Calculated properties

1. A15 vanadium-gallium, Hg-for-Ga substitution, with 12.5% mercury: DFT (PBE) average DOS within approximately ±0.4 eV of the Fermi level 1.421 states/eV per atom, highest spin moment of any atom 0.000 μB
2. Sc₅InN₆ (C2/m, #12), neutral missing N atom (next to 6 Sc), 24-atom cell, μi = μi(pure element): MACE-MPA-0+D3(BJ) (machine-learned potential) defect formation energy 4.33 eV
3. Co₃NiH₄ (Pm3̄m, #221): DFT (PBEsol) average DOS within approximately ±0.4 eV of the Fermi level 0.808 states/eV per atom, spin polarization near EF -61.33 %, highest spin moment of any atom 1.048 μB, NiH–CoH mixing energy (Fm3̄m endmembers as reference) 35.69 meV atom⁻¹
4. MoPt2 (Immm): DFT (PBEsol) average DOS within approximately ±0.4 eV of the Fermi level 0.586 states/eV per atom
5. monoclinic indium(II) selenide: PBE+D3 theoretical E_gap 0.58 eV [experimental value: InSe (phase not stated): band gap 1.2 eV (approximate)]
6. Ag₃CuSn₂ (Immm, #71): PET-OMat-S (machine-learned potential) (remark: without LO-TO splitting) highest Γ-point phonon frequency 149 1/cm
7. TiSn₃S₈ (R3̄m, #166), neutral H interstitial, 24 atoms/cell: DFT (PBE) theoretical widest band gap in the vicinity of the Fermi level 0.609 eV, theoretical energy of the lowest unoccupied state relative to the highest occupied state 0.000 eV
8. CdCl2-type nickel dichloride, ultrathin sheet, 1 ML: PBE+D2 highest spin moment of any atom 1.471 μB
9. ScSbSeTe2 (R3m), sheet, 3 layers: DFT-LDA cleaving energy 0.70 J/m2
10. YBiO4 (I41/amd), Ba substituting for Y, 1 in 4: DFT (r2SCAN) net spin magnetic moment per cell 1 μB, highest spin moment of any atom 0.200 μB
11. AlGaO₃ (R3c, #161): HSE06@PBE theoretical E_gap 6.00 eV [experimental value: AlGaO3 (alloy, R-3c): band gap 6.45 eV (film, XPS energy-loss onset)]
12. YSc₂InN₄(100) surface (I4/mmm, #139), 4.6 Å thick film: HSEsol theoretical minimum direct band gap 2.139 eV
13. C40 niobium disilicide(0001) surface, 10.9 Å thick film: DFT (PBEsol) surface energy per unit area 2.53 J/m2
14. Li₃Bi (trilithium bismuthide) (P6₃/mmc, #194), (0001) facet, 8.5 Å thick film: SCAN ionization potential (IP) 3.09 eV [experimental value: Li3Bi (Fm-3m): ionisation energy 3.6 eV (photoemissive threshold)]
15. HfSnSe₂Te₂ (Pm, #6), neutral missing Se atom (next to 1 Hf and 2 Sn), 24 atoms/cell: r²SCAN+D3(BJ) mean outward relaxation of the nearest neighbours around the defect 0.002 Å, displacement d_max of the most displaced host atom 0.820 Å
16. PbCdTe2 (R3m): vdW-DF-cx harmonic mean of the directional hole effective masses 0.386 m₀
17. ordered Sn₁.₅Ge₀.₅SiN₄ (Imm2, #44), neutral missing Sn atom (6-fold site), 28-atom cell, μi = μi(pure element): MS2 (remark: doubtful: it includes the strain energy of another functional's geometry) defect formation energy 6.35 eV
18. Ni₅Au₇AgIn₃ (Amm2, #38), As-for-In substitution (next to 10 Au and 2 Ni), 1/6 substitution: DFT (PBEsol) average DOS within approximately ±0.4 eV of the Fermi level 0.650 states/eV per atom
19. MoSeTe (R3m, #160): HSE06@PBE theoretical E_gap 0.93 eV
20. rhombohedral LN(112̄0) surface (R3c, #161), 10.3 Å thick film: DFT-LDA (remark: doubtful: it includes the strain energy of another functional's geometry) surface energy per unit area 1.47 J/m2
21. InGa₂P₂As, (100)-oriented film, ca. 8 Å thick, in the ordered crystal's own setting, outermost As sites occupied by Sb: HSE06@PBE theoretical E_gap 1.79 eV
22. ordered Ta₀.₇₅Nb₀.₂₅C (P6̄m2, #187), O-for-C substitution (next to 5 Ta), 1/16 substitution: rSCAN (remark: doubtful: it includes the strain energy of another functional's geometry) energy of substitution -1.71 eV
23. wurtzite carborundum(101̄0) surface, 10.7 Å thick hydrogen-passivated film: PBEsol+D3 electron affinity 2.34 eV
24. Ti2SSe3 (P3m1): PBE+D3(BJ) unit cell dimension a 3.447 Å, c 11.60 Å
25. TaMoSe2S2 (Cm), sheet, 2 layers: r²SCAN+rVV10 average DOS within approximately ±0.2 eV of the Fermi level 0.475 states/eV per atom
26. HfSnS₄(110) surface (Imma, #74), 10.3 Å thick film: DFT (PBEsol) ionization potential (IP) 6.23 eV
27. ZnGa₂S₄ (zinc gallium sulfide) (I4̄2m, #121), (101) facet, 18.6 Å thick film: DFT (r2SCAN) surface energy per unit area 0.63 J/m2
28. Sn₃SeTe₂ (P3̄m1, #164): PET-OMat-S (machine-learned potential) mean atomic volume 31.1 Å³ per atom
29. In₂CTe (R3m, #160), N-for-C substitution, 1/7 substitution: DFT (PBE) unit cell dimension a 4.022 Å, c 22.11 Å, ⟨dNN⟩ (dopant site, 4-fold coordination) 2.335 Å, relative change in volume per atom 0.503 %
30. Cs₂NaScF₆ (P4/mmm, #123): PET-MAD-S 1.6 (machine-learned potential) mean atomic volume 17.4 Å³ per atom
31. ordered AlP₀.₅As₀.₅(112̄0) surface (R3m, #160), 3.9 Å thick film: HSE06@PBE theoretical minimum direct band gap 3.013 eV
32. RuNiAl3 (I4mm), neutral Ru-on-Ni antisite, 25-atom cell, from the pure elements: DFT (r2SCAN) (remark: doubtful: it includes the strain energy of another functional's geometry) defect formation energy -0.45 eV